First-principles data

## Ga3P2As in Imm2, neutral Ga vacancy (V_Ga) (next to 1 As and 3 P), 30-atom supercell
PBEsol results
mean outward relaxation of the nearest neighbours around the defect: -0.219 Å
maximum host-atom displacement: 0.305 Å

## Cd4TeSe3 in P-43m
PBE results
ΔHf: -0.6 eV/atom

## hcp Pb in P63/mmc, (0001) surface, 11.9 Å film
PBEsol results
electron work function: 3.8 eV
observed: Pb (Fm-3m): work function 4.14 eV (photoelectric)

## α-quartz SiO2 in P3121, (0001) surface, 5.4 Å film
PBEsol results
CBM depth below vacuum: 4.7 eV
observed: SiO2 (amorphous): electron affinity 0.9 eV (300 K, approximate)

## MnZnO3 in R32, La substitutional on Mn (La_Mn), 1 of 8 replaced
LDA results
net magnetic moment of the simulation cell (spin only): 4 μ_B
maximum site-projected spin moment: 2.732 μ_B

## (010) Al3NPSb surface in Cm, 5.4 Å slab
PBEsol results
CBM depth below vacuum: 4.7 eV

## (110) WMoSi4 surface in Cmme, 7.8 Å slab
PBEsol results
electron work function: 4.9 eV

## Ga4AlP4N in Cm
SevenNet-0 (machine-learned potential) results
volume per atom: 19 Å³/atom

## (001) SrCaSi surface in Pnma, 18.0 Å slab
PET-OMat-S (machine-learned potential) results
surface energy σ: 0.6 J m-2

## ilmenite-type MgGeO3 in R-3, neutral Mg vacancy, 40-atom cell
WC results
net magnetic moment of the simulation cell (spin only): 2 μ_B
maximum site-projected spin moment: 0.301 μ_B

## Ba2NaOsO6 in Fm-3m, Cs substitutional on Ba (Cs_Ba), 1 of 8 replaced
PBE results
remark: doubtful
density of states within about 0.4 eV of the Fermi energy: 0.343 states/eV per atom
net magnetic moment of the simulation cell (spin only): 0.000 μ_B

## Ag2GaAlS4 in I-4, neutral Ag-on-S antisite (Ag_S), pure-element reservoirs, 32-atom supercell
PBEsol results
energy of formation: 3.6 eV

## CdI2-type MgI2 in P-3m1, sheet, 1 layer
PBE+D3(BJ) results
CBM depth below vacuum: 2.7 eV

## magnesium metasilicate, slab cut parallel to the (001) plane, ~7 Å thick, outermost O replaced by S
PBE results
CBM depth below vacuum: 4.3 eV

## aluminum in Fm-3m
LDA results
volume per atom: 16 Å³/atom
observed: volume 16.41 Å³/atom (diffraction)

## (100) lanthanum orthoantimonate surface in Pbcn, 8.1 Å slab
MACE-MPA-0 (machine-learned potential) results
surface energy σ: 1.2 J m-2